Computed values

HSE06 predicts that ZnGeO3 ilmenite has a calculated band gap of 4.42 eV.
LDA gives monoclinic Ru2RhNi [P2/m] a calculated band gap of 0.00 eV.
SevenNet-0 (machine-learned potential) predicts that Zr3PtPd2Al3 [P-62m] has a volume of 18.1 Å³/atom.
In experiments on PbS0.5Se0.5 (alloy, Fm-3m), the band gap is 0.33 eV (300 K). HISS+SOC gives rhombohedral ordered PbS0.5Se0.5 [R-3m] a calculated band gap of 0.24 eV.
r²SCAN predicts that orthorhombic CaPtPb2O6 [Cmmm] (under 7.5 GPa pressure) has a volume of 13.4 Å³/atom.
In the lab, PbSe0.5Te0.5 (alloy, Fm-3m) shows a band gap of 0.3 eV (300 K, optical gap). HISS predicts that Pb2SeTe [Pmm2] has a calculated smallest direct gap of 0.922 eV.
PBEsol gives tetragonal PtCd2In [P4/mmm] an elastic constant C13 of 89.12 GPa, an elastic constant C33 of 141.3 GPa, an elastic constant C44 of 19.13 GPa, a Drude plasma energy (mean over directions) of 7.664 eV, a Drude plasma energy (in the basal plane) of 7.771 eV and a Drude plasma energy (along c) of 7.446 eV.
WC predicts that orthorhombic Cd2Mg2S3Se [Pmm2] has a volume of 24.5 Å³/atom.
optB88-vdW predicts that orthorhombic CoPd5 [Cmmm] has a magnetic moment of 0.57 μB/atom.
HISS predicts that trigonal Hf2SiN4 [P-3m1] has a calculated band gap of 0.63 eV.
HSE06 gives tetragonal TiMo2Pt [P4_2/mmc] a calculated band gap of 0.00 eV.
LDA (VWN)+SOC predicts that tetragonal Pt2CdCu [P4/mmm] has a calculated band gap of 0.00 eV.
PBEsol gives rhombohedral Sr2AsI [R-3m] a volume of 34.6 Å³/atom.
MACE-MPA-0 (machine-learned potential) gives hexagonal TaVCN [P6_3mc] a shear modulus (Hill average) of 103.8 GPa, a Young's modulus (Hill average) of 276.7 GPa, an elastic constant C11 of 460.5 GPa, an elastic constant C12 of 153.6 GPa, an elastic constant C13 of 187.2 GPa and an elastic constant C33 of 503.9 GPa.
HSE06+D3(BJ) gives 1T-NbS2 [P-3m1] a volume of 17.7 Å³/atom.
PET-MAD-S 1.6 (machine-learned potential) predicts that tetragonal Al4Sn2TeS [I-4] has a volume of 27.3 Å³/atom.
PBEsol gives tetragonal Hf2NbSb [P4/mmm] a resistivity times mean free path, ρλ (mean over directions) of 13.75 10⁻¹⁶ Ω m², a resistivity times mean free path, ρλ (in the basal plane) of 15.61 10⁻¹⁶ Ω m², a resistivity times mean free path, ρλ (along c) of 11.11 10⁻¹⁶ Ω m², a Poisson's ratio (Hill average) of 0.273, a longitudinal speed of sound in a polycrystal of 4.455 km/s and a transverse speed of sound in a polycrystal of 2.490 km/s.
r2SCAN+rVV10 gives orthorhombic IrNiGe2 [Pmc2_1] a volume of 14.3 Å³/atom.
PBEsol predicts that monoclinic La2YRh3C6 [C2] (remark: doubtful: it relaxed to a cell whose proportions differ from the given one's by over 8%) has a formation energy of -0.34 eV/atom.
GAM gives rhombohedral WRu3Si4 [R3] (under +2.25% shear between [11-20] and [1-100]) a density of states within about 0.2 eV of the Fermi level of 0.535 states/eV per atom, an energy relative to the unstrained cell of 3.120 meV/atom and a shear stress of 3.443 GPa.
HSE06 gives monoclinic Cs2NaInI4 [P2/m] (under biaxial strain of +2% in the (001) plane) a calculated smallest direct gap of 3.623 eV.
PET-OMat-S+D3(BJ) (machine-learned potential) predicts that tetragonal NaLiSe [P4/nmm] has a volume of 18.9 Å³/atom.
PBEsol predicts that rhombohedral ordered Sn1.5Ge1.5C2 [R3m] (remark: without LO-TO splitting) has a highest zone-center phonon of 864 cm-1.
SCAN gives tetragonal Cu2MgSiTe4 [I-42m] (remark: doubtful) an electron effective mass of 0.32 m_e.
HSE06 predicts that RhAlF6 [R-3] has a bulk modulus of 45 GPa.
PBEsol gives In3PAs2 [P3m1] a volume of 27.2 Å³/atom.
HSE12 gives tetragonal Ta5Rh [P4/mmm] ((001)-plane biaxial strain: +2%, cell clamped out of plane) a calculated band gap of 0.00 eV.
r²SCAN gives tetragonal CaNiAlSi2 [I-4m2] (in the unit cell of CaPdAlSi2) a density of states within about 0.2 eV of the Fermi level of 0.251 states/eV per atom.
PET-OMat-S+D3(BJ) (machine-learned potential) predicts that trigonal Sn2GeS3Se3 [P3m1] has a lowest optical phonon at the zone centre (negative if imaginary) of 21.56 cm⁻¹.
HSE06+D3(BJ) predicts that monoclinic La2GaSbTe6 [Cm] has a formation energy of -0.87 eV/atom.
r²SCAN gives monoclinic TiCu2Al3 [Pm] an electron-phonon coupling constant λ of 0.285 and an electrons' mean free path at 300 K of 10.91 nm.
PET-MAD-S 1.6 (machine-learned potential) predicts that cubic Ag3VTe4 [P-43m] has a volume of 33.9 Å³/atom.